Simulation summary

* monoclinic CdZrSi2O7 (C2, #5), uniaxial strain ∥ [100]: -1.5%: r²SCAN volume 12 Å³ per atom
* tetragonal Zr5Te4 (I4/m, #87), (001) in-plane biaxial strain of -4.5%: r²SCAN lattice parameter a 10.37 Å, lattice parameter c 4.029 Å, mass density 7.406 g/cm^3, mean nearest-neighbour distance 2.894 Å, shortest Zr–X distance (X in the first shell) 2.880 Å, maximum distance from Zr to its first-shell neighbors 3.129 Å [lab value: unstrained Zr5Te4 (I4/m): a = 10.766, c = 3.842 Å (293 K, diffraction)]
* V2PdCu (P4/mmm): HSEsol elastic stiffness coefficient c13 145.6 GPa, elastic stiffness coefficient c33 345.5 GPa, elastic stiffness coefficient c44 123.8 GPa, polycrystalline Poisson's ratio ν (Hill average) 0.338
* C8H12S4 (P-1), at 1 GPa: r2SCAN+D3(BJ) (remark: doubtful) electron effective mass 2.04 m₀
* tetragonal Co2Mo2Si3Ge (P4mm, #99): r2SCAN+rVV10 formation energy per atom -0.1 eV per atom
* rhombohedral MgSnH6 (R-3, #148): GGA-PBEsol formation energy per atom 0.2 eV per atom
* tetragonal TiAg2Al (P4/mmm, #123): LAK (remark: doubtful: it includes the strain energy of another functional's geometry) formation energy per atom 0.1 eV per atom
* trigonal BaPbAu2As2 (P-3m1, #164): PET-OMat-S (machine-learned potential) formation energy per atom -0.5 eV per atom